compound; space group; method; result; experimental value
MgNi4Th6N11; Immm; hybrid DFT (HSE06); calculated band gap Eg 0.00 eV; -
ZrTe; R-3m; DFT (r2SCAN); mean atomic volume 26.2 Å³ per atom; ZrTe (P-6m2): volume = 23.68 Å³/atom (diffraction)